crystal & symmetry & system & method & remark & volume [Å³/atom] & observed \\
\hline
intermetallic PtRu2GaAl2 & No. 65 & at 10 gigapascals & PET-OMat-S (machine-learned potential) & - & 13.3 & - \\
GeC & P63/mmc & started as P63/mmc & GFN1-xTB (tight binding) & doubtful: it relaxed to a cell whose proportions differ from the given one's by over 8% & 20.7 & - \\
Ti3MoAl8 & Imm2 & +3% biaxial strain in the (001) plane & MACE-MPA-0 (machine-learned potential) & - & 16.0 & - \\
ordered MoS0.25Se1.75 & No. 156 & under biaxial strain of -1% in the (0001) plane & PBE+D3(BJ) & - & 19.1 & - \\
molybdenum phosphide (MoP) & No. 187 & uniaxial strain ∥ [11-20]: -1% & MACE-MPA-0 (machine-learned potential) & - & 14.1 & unstrained MoP (P-6m2): volume 14.35 Å³/atom (diffraction) \\
zirconium selenide (ZrSe2) & No. 164 & uniaxial strain ∥ [11-20]: -3% & LDA & - & 23.5 & - \\
tantalum selenide (TaSe2) & No. 194 & - & LDA & - & 20.8 & volume 21.58 Å³/atom (diffraction) \\
Y2Zr3Al3 & Amm2 & -2% biaxial strain in the (010) plane & PBE & - & 22.2 & - \\
lanthanum scandium aluminum oxide (LaScAl2O6) & No. 123 & - & PBE & - & 10.4 & - \\
molybdenum nitride (Mo2N) & No. 141 & under biaxial strain of -1.5% in the (001) plane & PBEsol & - & 11.6 & unstrained Mo2N (I41/amd): volume 11.76 Å³/atom (diffraction) \\
BeSiP2 & No. 187 & - & rev-vdW-DF2 & - & 16.5 & - \\
titanium tungsten arsenide (TiWAs2) & No. 44 & - & PET-OMat-S (machine-learned potential) & - & 16.6 & - \\
TaSTe & No. 160 & - & PBE+D3(BJ) & - & 21.9 & - \\
Ti2CrCN2 & No. 164 & under biaxial strain of -2.25% in the (11-20) plane & PET-OMat-S (machine-learned potential) & - & 9.2 & - \\
Ge2SiN4 & No. 6 & - & PET-OMat-S (machine-learned potential) & - & 12.0 & - \\
NbMo2TaS8 & P-6m2 & at 4 GPa & LDA & - & 16.6 & - \\